Formula & Space group & System & Theory & Result & experiment \\
\hline
gamma-Ni$_{2}$SiO$_{4}$ & - & spins alternating (001) planes & DFT-PBE & largest spin moment on one atom 1.609 μB; energy relative to the ferromagnetic start 25.41 meV per Ni atom & Ni2SiO4 (Pnma): ordered moment = 2.08 μB (for Ni, the larger of two sites' moments, at 2 K, by neutron diffraction, on a powder) \\
LiAsF6 & R-3 & +2.25% shear strain between [11-20] and [1-100] & DFT-PBEsol & lowest optical phonon at the zone centre (negative if imaginary) 81.55 cm⁻¹; mean electronic relative permittivity 2.059; long-wavelength refractive index (mean over directions) 1.435 & - \\
InLiO & P4$_{2}$22 & at 2 GPa & DFT-PBE & density of states within about 0.4 eV of the Fermi level 0.306 states/eV per atom & - \\
Sc$_{2}$SeTe$_{2}$ & P$\bar{6}$m2 & -1% biaxial strain in the (0001) plane & DFT-PBE & energy relative to the unstrained cell 2.537 meV/atom; mean in-plane stress, positive in tension -1.379 GPa & - \\